DFT results

Calculations on cubic YAgCs2Br6 (space group Fm-3m, No. 225) with r²SCAN+SOC yield a calculated Eg of 3.8 eV. With PBE, we obtain for monoclinic Ni3Pd2CoFe2 (space group C2/m, No. 12) (+1.6% biaxial strain in the (010) plane) a net spin moment of 1.3 μB/atom. Calculations on BaCuP (space group P63/mmc) (at 1 GPa) with BLYP yield a DOS near EF (about ±0.2 eV) of 0.147 states/eV per atom. Calculations on monoclinic Pd2Pt2GeSi3 (space group Pm, No. 6) (-2.4% biaxial strain in the (001) plane, other dimensions held) with PBEsol yield a calculated Eg of 0.0 eV. With HSE06@PBE, we obtain for anatase hafnium dioxide (space group I4_1/amd, No. 141) (+1% biaxial strain in the (001) plane, other dimensions held) a calculated minimum vertical band gap of 6.476 eV. Experimentally, unstrained HfO2 (phase not stated) has a smallest direct gap of 5.9 eV. Calculations on delta2-molybdenum mononitride (+1.5% uniaxial strain along [11-20]) with PBEsol yield a cell length c of 5.621 Å, a volumetric mass density of 9.247 g/cm³, an average nearest-neighbor distance of 2.161 Å, a shortest bond length from N to its first coordination sphere of 2.161 Å, a longest N bond length in the first coordination shell of 2.164 Å and an average lateral strain of -0.367 %. In experiments on unstrained MoN (hexagonal), the density is 9.2 g/cm³ (298 K). With PET-OMat-S (machine-learned potential), we obtain for PtNiGe (space group P3m1) a frequency of the lowest Γ-point optical mode (negative values denote imaginary frequencies) of 71.09 cm⁻¹. Calculations on tetragonal NaBiTi2O6 (NBT) (space group P4mm, No. 99) (+1.5% biaxial strain in the (001) plane) with HSE06 yield a calculated minimum vertical band gap of 3.956 eV. Experiment gives unstrained Bi0.5Na0.5TiO3 (rhombohedral perovskite, R3c) a band gap of 3.3 eV. Calculations on trigonal WNbS3Se (space group P3m1, No. 156) (-2.4% biaxial strain in the (0001) plane) with PBE+D3(BJ) yield a V/N of 18 Å³ per atom. Calculations on MgAlPO5 (space group P21/c) (+3.38% shear strain between [010] and [001]) with PBEsol yield an average nearest-neighbor distance of 1.651 Å, a shortest bond length from P to its first coordination sphere of 1.538 Å and a longest P bond length in the first coordination shell of 1.549 Å. With LDA, we obtain for trigonal Mo2SeTe3 (space group P3m1, No. 156) (-3% uniaxial strain along [0001]) an energy difference ΔE with respect to the unstrained lattice of 4.550 meV atom⁻¹ and a longitudinal stress in uniaxial tension (+) or compression (−) of -2.124 GPa. With PBEsol, we obtain for cubic niobium(IV) carbide (-3% biaxial strain in the (111) plane) a V/N of 11 Å³ per atom. Experiment gives unstrained NbC (Fm-3m) a volume of 11.16 Å³/atom (diffraction). Calculations on a sheet of In4Se3S with PBE (remark: doubtful) yield an EA of 4.5 eV. Calculations on trigonal Co2Mn (space group P-3m1, No. 164) (at 5 GPa) with PBEsol yield a V/N of 10 Å³ per atom. With PBEsol, we obtain for MnFe6Pt2Pd (space group P4mm) a net spin moment of 1.7 μB/atom. With PBEsol, we obtain for a sheet of TiPBr (+1.5% uniaxial strain in its plane, at right angles to a shortest lattice vector) an a of 3.492 Å, a unit cell dimension b of 4.886 Å, an average nearest-neighbor distance of 2.484 Å, a geometric thickness (center to center of the outermost atoms) of 5.475 Å, a shortest bond length from P to its first coordination sphere of 2.435 Å and a longest P bond length in the first coordination shell of 2.443 Å. With HSE06@PBE, we obtain for θ-aluminium oxide (-0.8% biaxial strain in the (001) plane) a calculated Eg of 6.6 eV. Measurements on unstrained Al2O3 (θ, C2/m) find a band gap of 7.4 eV. With MACE-MPA-0 (machine-learned potential), we obtain for tetragonal VCrCN (space group P4/mmm, No. 123) an isotropic shear modulus μ (Hill approximation) of 143.4 GPa, a polycrystalline Young's modulus (Hill) of 368.0 GPa, an elastic tensor component C11 of 479.4 GPa, an elastic tensor component C12 of 240.3 GPa, an elastic tensor component C13 of 122.5 GPa and an elastic tensor component C33 of 611.8 GPa. Calculations on monoclinic Ti2MgP2O10 (space group P2_1/c, No. 14) with PBEsol yield a V/N of 12 Å³ per atom. Calculations on hexagonal GaInSeTe (space group P6_3mc, No. 186) with SevenNet-0 (machine-learned potential) (remark: doubtful: it includes the strain energy of another functional's geometry) yield a heat of formation of -0.4 eV/atom. With PBE+rVV10L, we obtain for LiCdSn (space group P63/mmc) (remark: doubtful) a DOS near EF (about ±0.2 eV) of 0.382 states/eV per atom. With Stillinger-Weber (force field), we obtain for zinc-blende CdSe (space group F-43m) (remark: without LO-TO splitting) a highest phonon wavenumber at q = 0 (without LO–TO splitting) of 260 cm⁻¹. Experiment gives it a zone-centre TO phonon of 169 cm⁻¹ (zincblende, 300 K). With r²SCAN, we obtain for tetragonal Al6Ni5Rh (space group P4/mmm, No. 123) a DOS near EF (about ±0.4 eV) of 0.391 states/eV per atom. Calculations on tetragonal Fe3Os2C (space group P4_12_12, No. 92) with PBE yield a net spin moment of 0.0 μB/atom. Calculations on monoclinic Pb2CGe (space group Cm, No. 8) with r²SCAN+D3(BJ) yield a calculated Eg of 0.0 eV. With BKS (force field), we obtain for tetragonal SiO2 (silicon dioxide) (space group I4_1/amd, No. 141) a ΔE (vs. P1 phase) of -310.7 meV atom⁻¹. Calculations on rocksalt gadolinium mononitride (+1% biaxial strain in the (110) plane) with PET-OMat-S (machine-learned potential) (remark: without LO-TO splitting) yield a highest phonon wavenumber at q = 0 (without LO–TO splitting) of 80 cm⁻¹. Calculations on wurtzite AlN (space group P63mc) (at 9 GPa) with MEAM (force field) yield a V/N of 10 Å³ per atom. Experiment gives AlN (P63mc) at ambient pressure a volume of 10.43 Å³/atom (diffraction). With PET-OMat-S (machine-learned potential), we obtain for monoclinic WZrHf2C4 (space group C2/m, No. 12) a V/N of 12 Å³ per atom. With PET-MAD-S 1.6 (machine-learned potential), we obtain for hexagonal ZrN (zirconium mononitride) (space group P6_3/mmc, No. 194) (-3% biaxial strain in the (0001) plane) a V/N of 11 Å³ per atom. In the lab, unstrained ZrN (Fm-3m) shows a volume of 11.99 Å³/atom (diffraction). With MACE-MPA-0 (machine-learned potential), we obtain for Cu2SSe (space group P-6m2) a V/N of 19 Å³ per atom. With r²SCAN, we obtain for tetragonal Ga2NaKTe4 (space group I422, No. 97) (+2% uniaxial strain along [110]) (remark: without LO-TO splitting) a highest phonon wavenumber at q = 0 (without LO–TO splitting) of 227 cm⁻¹.